According to RPBE, L21 FeCo2Si has a lattice constant a of 5.673 Å. As measured, it has a = 5.64 Å (Heusler).

At the RPBE level, tetragonal zirconium trialuminide shows a volume of 18 Å³ per atom. Measurements on it find a volume of 17.28 Å³/atom (diffraction).

At the vdW-DF3-opt2 level, B32 InLi shows an isotropic shear modulus of 9.77 GPa, an isotropic Young's modulus of 26.8 GPa, an isotropic Poisson's ratio of 0.373, an elastic constant C11 of 37.0 GPa, an elastic constant C12 of 34.5 GPa and an elastic constant C13 of 34.5 GPa. Experiment gives it a C11 of 55.89 GPa (single crystal, 293 K, ultrasonic) and a C12 of 41.69 GPa (single crystal, 293 K, ultrasonic).

At the vdW-DF-cx level, rock-salt BaSe in Fm-3m shows a formation energy of -2.1 eV per atom. As measured, it has a formation enthalpy of -378.7 kJ/mol (single crystal, 298.15 K, re-evaluated early data, solution calorimetry).

At the PBEsol level, β-GeS2 in P21/c shows a lattice constant a of 6.736 Å, a lattice constant b of 16.211 Å, a lattice constant c of 11.806 Å and a cell angle β of 90.95 degrees. Measurements on it find a = 6.695, b = 16.037, c = 11.423 Å (monoclinic layered, single crystal, 300 K, single-crystal X-ray diffraction, on the paper's own axes).

According to LAK, cubic BaZrO3 in Pm-3m has a formation energy of -3.6 eV per atom. Experimentally, it has a formation enthalpy of -1780 kJ/mol (298 K, Barin's thermochemical tables).

At the MS2 level, alpha-anhydrous beryllium sulfate shows a theoretical least direct gap of 7.91 eV.

At the r2SCAN+D4 level, orthorhombic potassium vanadium oxide KV4O10 in Cmcm shows a spin moment of V of 0.24 μB.

At the r2SCAN+rVV10 level, O'3-NaNiO2 in C2/m shows a spin moment of Ni of 0.83 μB. In the lab, it shows an ordered moment of 1 μB (monoclinic Jahn-Teller distorted layered structure, powder, for Ni, neutron diffraction).

At the B3LYP level, zinc-blende mercury(II) selenide shows a Debye temperature of 154 K. Experiment gives it a Debye temperature of 153 K (sphalerite, 0 K).

At the PBE0 level, strontiofluorite (strontium difluoride) (remark: without LO-TO splitting) shows a highest zone-center phonon frequency of 281 cm⁻¹. As measured, SrF2 (Fm-3m) has a highest zone-centre phonon of 383 cm⁻¹ (fluorite, 300 K).

According to OFR2, alpha-arsenic has a theoretical band gap of 0.0 eV. In experiments on As (amorphous), the band gap is 1.18 eV (300 K).

At the LAK level, millerite (nickel sulphide) in R3m shows a volume of 15 Å³ per atom. In the lab, it shows a volume of 14.02 Å³/atom (diffraction).

According to AM05, ZnSe (zinc monoselenide) has an isotropic shear modulus of 29.5 GPa, an isotropic Young's modulus of 76.3 GPa, an isotropic Poisson's ratio of 0.294, an elastic constant C11 of 86.6 GPa, an elastic constant C12 of 49.4 GPa and an elastic constant C13 of 49.4 GPa. As measured, it has a shear modulus of 29.1 GPa, a Young's modulus of 67 GPa (zincblende), a Poisson's ratio of 0.28 (sphalerite, CVD material), a C11 of 82.6 GPa (298 K) and a C12 of 48.81 GPa (single crystal).

At the AM05 level, orthorhombic Mg10Si3O18H4 in Pnn2 shows an isotropic shear modulus of 90.0 GPa, an isotropic Young's modulus of 222 GPa, an isotropic Poisson's ratio of 0.234, an elastic constant C11 of 258 GPa, an elastic constant C12 of 63.2 GPa and an elastic constant C13 of 88.0 GPa. In the lab, Mg10Si3O18H4 (superhydrous B, Pnnm) shows a shear modulus of 96.99 GPa (Hill average of single-crystal elastic constants) and a Poisson's ratio of 0.24 (Hill average of single-crystal elastic constants).

At the rev-vdW-DF2 level, post-perovskite calcium iridate (remark: in its own antiferromagnetic order) shows a net magnetic moment of 0.0 μB per atom. In the lab, it shows a saturation moment per atom of 0.008 μB (polycrystal, 5 K, SQUID magnetometry).

According to BLYP, β-tripotassium hexafluoroaluminate in I4/m has a lattice constant a of 13.663 Å and a lattice constant c of 8.811 Å.

At the PBE0 level, body-centered cubic trisilver phosphate (with r2SCAN cell and atomic positions) shows a theoretical band gap of 2.5 eV.

According to vdW-DF3-opt2, BaB6 in Pm-3m has a lattice constant a of 4.249 Å. In the lab, BaB6 (Pm-3m) shows a = 4.289 Å (cubic).

According to revPBE, cubic CaB6 (calcium boride) in Pm-3m has a theoretical band gap of 0.0 eV. When CaB6 (Pm-3m) is measured, the band gap is 1.15 eV (cubic hexaboride, single crystal, ARPES combined with RIXS and x-ray absorption).

According to PBE, orthorhombic CdCs2Ge3Se8 in P2_12_12_1 has a volume of 35 Å³ per atom. Measurements on CdCs2Ge3Se8 (P212121) find a volume of 31.10 Å³/atom (293 K, diffraction).

At the B3LYP level, scheelite lithium gadolinium tetrafluoride shows a formation energy of -4.0 eV per atom.

At the PBEsol level, monoclinic barium strontium titanium oxide Ba3Sr2Ti5O15 in C2/m (remark: of the electrons alone, at long wavelengths) shows a refractive index of 2.56 and a birefringence of 0.00326. In the lab, Ba0.6Sr0.4TiO3 (alloy, Pm-3m) shows a refractive index of 2.25 (film, at 800 nm, Mn-doped).

At the HSE06+D3 level, matlockite-type barium chlorofluoride in P4/nmm shows a theoretical least direct gap of 6.78 eV.

According to PBE+D3, matlockite-type SrClF in P4/nmm has a formation energy of -3.4 eV per atom.

According to PBE+U, rhombohedral GdFe3(BO3)4 (gadolinium ferroborate) in R32 (remark: in its own antiferromagnetic order) has a net magnetic moment of 0.0 μB per atom.

According to LAK, AgAuTe4 in P2/c has an elastic constant C33 of 63.1 GPa, an elastic constant C44 of 12.0 GPa and an elastic constant C66 of 16.0 GPa.

At the PBEsol level, antifluorite sodium monosulfide in Fm-3m shows a volume of 23 Å³ per atom. Experiment gives Na2S (Fm-3m) a volume of 23.39 Å³/atom (diffraction).

At the r2SCANh level, X2-Y2SiO5 in C2/c shows a lattice constant a of 14.407 Å, a lattice constant b of 6.726 Å, a lattice constant c of 10.410 Å and a cell angle β of 122.22 degrees. Measurements on it find a = 14.406, b = 6.728, c = 10.421 Å (diffraction, on the paper's own axes).

At the BEEF-vdW level, orthorhombic barium tin sulfide BaSn2S5 in Pccn shows a lattice constant a of 6.779 Å, a lattice constant b of 10.881 Å and a lattice constant c of 11.717 Å. Experimentally, it has a = 6.674, b = 10.607, c = 11.394 Å (293 K, diffraction, on the paper's own axes).

According to OFR2, alpha-tricadmium diphosphide has a theoretical band gap of 0.1 eV. Experiment gives it a band gap of 0.5 eV (bulk).

At the evGW0 level, Li2In2SiSe6 in Cc (on the r2SCAN+rVV10 structure) shows a theoretical band gap of 3.2 eV. Experiment gives it a band gap of 2.54 eV (powder).